DFT results

Compound	Symmetry	Theory	Result	experimental value
AgTe<sub>2</sub>Tl	I-4m2, #119	r²SCAN	cell parameter a 3.566 Å; c-axis length 18.831 Å	a = 3.92, c = 15.22 Å (298 K)
delta-AsNaSe<sub>2</sub>	-	MS2	cell parameter a 5.813 Å; b lattice parameter 24.371 Å; c-axis length 11.954 Å	a = 5.83, b = 24.27, c = 11.82 Å (diffraction, on the paper's own axes)